How well do first-principles methods describe UO2(C3H12N2)(SO4)2·H2O (P2/c)?

Volume. Calculations give 9.26 Å³/atom with r²SCAN+rVV10. In the lab it is 9.48 Å³/atom (150 K, diffraction).